r2SCAN gives LiBaP (P-6m2) a lattice constant a of 4.417 Å, a lattice constant c of 4.514 Å, a density of 3.815 g/cm³, a mean distance to the nearest neighbour of 2.835 Å and a mean distance from Ba to its 12 nearest neighbours of 3.406 Å.
r2SCAN gives In4PN2Sb (Pm) a lattice constant a of 5.534 Å, a lattice constant b of 3.855 Å, a lattice constant c of 8.128 Å, a density of 6.129 g/cm³, a mean distance to the nearest neighbour of 2.302 Å and a β of the conventional cell of 90.39 °.
HSE06 gives RbAgS (P63/mmc) a lattice constant a of 4.400 Å, a lattice constant c of 9.858 Å, a density of 4.528 g/cm³ and a mean distance to the nearest neighbour of 2.874 Å.
r2SCAN predicts that Ir5Ni (P4/mmm) (ε_biax = +1% in the (110) plane) has a lattice constant a of 2.712 Å, a lattice constant c of 11.24 Å, a density of 20.49 g/cm³, a mean distance to the nearest neighbour of 2.645 Å, a shortest distance from Ni to its first shell of neighbours of 2.590 Å and a longest distance from Ni to its first shell of neighbours of 2.712 Å.
r2SCAN gives CrB-type YSi (Cmcm) (+1.5% biaxial strain in the (100) plane) a lattice constant a of 4.248 Å, a lattice constant b of 10.72 Å, a lattice constant c of 3.896 Å, a density of 4.379 g/cm³, a mean distance to the nearest neighbour of 2.747 Å and a shortest distance from Si to its first shell of neighbours of 2.529 Å. As measured, YSi (orthorhombic Cmcm) has a = 4.26, b = 10.53, c = 3.83 Å (300 K, powder XRD, on the paper's own axes). As measured, unstrained YSi (Cmcm) has a density of 4.53 g/cm³ (X-ray).
r2SCAN gives Au2Ga2Te3Se (C2) a lattice constant a of 13.45 Å, a lattice constant b of 6.194 Å, a lattice constant c of 6.165 Å, a density of 7.208 g/cm³, a mean distance to the nearest neighbour of 2.584 Å and a β of the conventional cell of 116.8 °.
HSE06 predicts that wurtzite-kesterite Ag2ZnSnS4 has a lattice constant a of 6.629 Å, a lattice constant b of 6.880 Å, a lattice constant c of 10.54 Å, a density of 4.693 g/cm³, a mean distance to the nearest neighbour of 2.413 Å and a β of the conventional cell of 129.0 °. Experiment gives Ag2ZnSnS4 (pirquitasite, I-4) a density of 4.822 g/cm³ (X-ray density, natural mineral).
r2SCAN gives La3PdAl3Si2 (P-62m) a lattice constant a of 7.217 Å, a lattice constant c of 4.452 Å, a density of 5.460 g/cm³ and a mean distance to the nearest neighbour of 2.865 Å.